Computed values

Q: What does HSE06 give for trigonal RbLiSO in P3m1 (using the KLiSO cell parameters)?
A: The calculated band gap is 1.9 eV.

Task: estimate the rSCAN result for tetragonal LaRhSn3 in I4mm.
Answer: calculated band gap 0.0 eV

Task: estimate the r2SCANh result for cubic perovskite lead metastannate.
Answer: calculated band gap 3.0 eV
As measured, PbSnO3 (Fd-3m) has a band gap of 2.8 eV (powder, UV-vis diffuse reflectance).

Task: estimate the r2SCAN result for SrAuAs in P63/mmc (+3% biaxial strain in the (10-10) plane).
Answer: calculated band gap 0.0 eV

Task: estimate the PBEsol result for trigonal Al5GaP6 in P31m (-0.8% equibiaxial strain in (0001)).
Answer: calculated band gap 1.6 eV

Q: What does PW91 give for TaMoN in P3m1?
A: The calculated band gap is 0.0 eV.

Task: estimate the PBEsol+D3 result for Ga2SbAs in P3m1.
Answer: calculated band gap 0.0 eV
Experiment gives GaAs0.5Sb0.5 (alloy, F-43m) a band gap of 0.81 eV.

Task: estimate the LAK result for rhombohedral MgSiPAs in R3m (-3% equibiaxial strain in (0001)).
Answer: calculated band gap 0.0 eV

Q: What does PW91 give for tetragonal BaGe2P2 in I4/mmm?
A: The calculated band gap is 0.0 eV.

Q: What does PBE+D3 give for 8H-silicon carbide (-0.8% equibiaxial strain in (0001))?
A: The calculated band gap is 1.7 eV.
Experimentally, unstrained SiC (8H, P63mc) has a band gap of 2.86 eV (indirect, exciton gap).

Task: estimate the LDA+U result for orthorhombic titanium dioxide (TiO2) in Pca2_1 (using the HfO2 cell parameters).
Answer: calculated band gap 2.2 eV
Measurements on unstrained TiO2 (phase not stated) find a band gap of 3.03 eV (300 K).

Task: estimate the r2SCAN+D3(BJ) result for hexagonal mercury(II) oxide in P3_121.
Answer: calculated band gap 1.4 eV
Experiment gives HgO (montroydite, Pnma) a band gap of 1.9 eV.

Q: What does PBEsol give for PtAgCuGa in Pmmm?
A: The calculated band gap is 0.0 eV.

Q: What does LAK give for trigonal TiSnS3Te in P3m1 (-0.5% equibiaxial strain in (0001))?
A: The calculated band gap is 0.0 eV.

Task: estimate the PBEsol result for tetragonal HfZrC2O8 in I-4m2 (pressure: 3 GPa).
Answer: calculated band gap 4.3 eV

Q: What does r2SCAN0 give for tetragonal NaGdO2 in I4_1/amd (+2% equibiaxial strain in (001))?
A: The calculated band gap is 6.2 eV.